| Crystal | Space group | System | Method | Remark | Result | experimental value |
|---|---|---|---|---|---|---|
| orthorhombic NaBiSiO5 | Pna2_1, #33 | - | HSE06 | - | theoretical Eg 2.88 eV | - |
| Sr2Ho3Ir4Si10 | P4/mbm | - | r²SCAN | 4f moments left out | net magnetization 0.00 μB per atom | - |
| monoclinic KVN2 | C2/c, #15 | - | r2SCAN+rVV10 | - | E_form -0.81 eV atom⁻¹ | - |
| tetragonal LiLaPd6B | P4/nmm, #129 | - | r²SCAN | - | ρ 9.38 g/cm3; E_hull (compound itself excluded from the hull) -44 meV per atom; energy of cohesion 4.66 eV atom⁻¹; N(EF) 0.18 per eV per atom | - |
| YInO2 | R-3m | - | r2SCAN+rVV10 | - | G-modulus 20 GPa; Young's modulus 55 GPa | - |
| PtTe2 | P-3m1 | - | r2SCAN+D4 | - | ρ 9.91 g/cm3; E_hull (compound itself excluded from the hull) -81 meV per atom; N(EF) 0.40 per eV per atom | density = 10.16 g/cm³ (moncheite) |
| orthorhombic Mn4Rh3Pd2Hg3 | Pmmm, #47 | - | r²SCAN | - | net magnetization 0.00 μB per atom | - |
| tetragonal HgZn3Te4 | I-42m, #121 | - | HSE06 | - | theoretical minimum vertical gap between the valence and conduction bands 1.62 eV; theoretical band gap with SOC 1.32 eV | - |
| rhombohedral CaPaBi2 (10-17) surface | R-3m, #166 | - | r²SCAN | - | specific surface energy 0.75 J m-2 | - |
| alpha-PtO2 | P-3m1 | - | optB86b-vdW | - | net magnetization 0.00 μB per atom | - |
| triclinic Li8TaO6 | P-1, #2 | - | HSE06 | - | theoretical Eg 1.72 eV | - |
| orthorhombic SiC | Pnma, #62 | - | r²SCAN | - | B0 222 GPa | SiC (cubic, F-43m): bulk modulus = 225 GPa |
| orthorhombic WSi (010) surface | Pnma, #62 | - | r²SCAN | - | specific surface energy 2.60 J m-2 | - |
| Sr3TaAs3O | Pnma | - | HSE06 | - | theoretical Eg 1.85 eV | - |
| hexagonal WOs3 | P6_3/mmc, #194 | - | r²SCAN | - | theoretical Eg 0.00 eV | - |
| Lu3Al3V2O12 | Ia-3d | - | r²SCAN | - | ρ 6.79 g/cm3; E_hull (compound itself excluded from the hull) 12 meV per atom; energy of cohesion 6.73 eV atom⁻¹ | - |
| trigonal TaO2F | P3_121, #152 | - | the study of doping limits (r2SCAN, against HSE06's band edges) | - | p-type doping limit above the VBM 2.07 eV; EC − EF at the n-type doping limit -0.43 eV | - |
| Mn2Ni3Ga | C2/m | (10-1) surface | r²SCAN | - | workfunction 4.65 eV | - |
| Ni2CuSi | I4/mmm | (114) surface, no spin | PBEsol | - | specific surface energy 2.05 J m-2 | - |
| trigonal Y3Ni25 | P-3m1, #164 | - | r²SCAN | - | G-modulus 81 GPa; Young's modulus 210 GPa | - |
| hexagonal AlTe | P6_3/mmc, #194 | neutral v_Al defect | r2SCAN+rVV10 | - | vacancy-induced change in total magnetic moment 0.00 Bohr magnetons | - |
| hexagonal La3Th2Si3C | P6_3/mcm, #193 | - | r²SCAN | - | net magnetization 0.00 μB per atom | - |
| hexagonal NaBe6Sc4Si12O36 (20-21) surface | P6/m, #175 | - | r²SCAN | - | specific surface energy 1.55 J m-2 | - |
| rhombohedral ScIn3O6 | R3, #146 | - | r²SCAN | - | Eb (hydrogenic donor) 26.2 meV; aB* of a hydrogen-like donor 20.1 Å; static dielectric constant for point-charge screening 13.6 | - |
| trigonal Ca4Cd2As2Se3 | P-3m1, #164 | - | HSE06 | - | theoretical minimum vertical gap between the valence and conduction bands 2.09 eV; theoretical band gap with SOC 1.78 eV | - |
| KNaSb(AsF6)F4 | P1 | - | r2SCAN+rVV10 | - | average volume per atom 15.1 A^3/atom | - |
| tetragonal K2TiGeO5 | P4/nmm, #129 | - | HSE06 | - | theoretical Eg 4.99 eV | - |
| orthorhombic LiSbO3 | Pnna, #52 | - | r2SCAN+rVV10 | - | average volume per atom 10.7 A^3/atom | volume = 10.78 Å³/atom (diffraction) |
| tetragonal Li5Pd3H5 | P4/mmm, #123 | - | r²SCAN | - | ρ 4.61 g/cm3; E_hull (compound itself excluded from the hull) 12 meV per atom; energy of cohesion 2.89 eV atom⁻¹; N(EF) 0.10 per eV per atom | - |
| CuP15 | P21/m | - | the study of doping limits (r2SCAN+rVV10, against HSE06's band edges) | - | EC − EF at the n-type doping limit 1.18 eV | - |
| TiVO3 | R3c | - | HSE06 | - | theoretical minimum vertical gap between the valence and conduction bands 1.84 eV; ρ 4.74 g/cm3; E_hull (compound itself excluded from the hull) 21 meV per atom | - |
| rhombohedral BaThAl | R-3m, #166 | - | r2SCAN+rVV10 | - | E_form -0.01 eV atom⁻¹ | - |